Formula	Functional	Result	experiment
β-K3AlF6	DFT (PBE)	cell length a 13.559 Å; unit cell dimension c 8.736 Å	-
inverse Heusler Fe2CoSi	r2SCAN0	cell length a 5.739 Å	a = 5.64 Å (polycrystal, 295 K, powder X-ray diffraction)